Calculated properties

When lutetium disilicate (Lu$_2$Si$_2$O$_7$) (C2/m, No. 12) is calculated with HSE06@PBE, the theoretical minimum direct band gap is 6.591 eV. In experiments on it, the optical gap is 7.15 eV (10 K, exciton peak in synchrotron VUV luminescence excitation).
We ran PBE on Li$_8$Te$_3$O (Pm$\bar{3}$m, No. 221) and found that its theoretical minimum direct band gap is 1.660 eV.
When hexagonal moly disilicide (+2.4% uniaxial strain along [1-100]) is calculated with HSEsol, the theoretical minimum direct band gap is 0.957 eV.
We ran rSCAN on WMoO6 (P4cc) (-1.6% biaxial strain in the (001) plane) and found that its theoretical minimum direct band gap is 1.268 eV.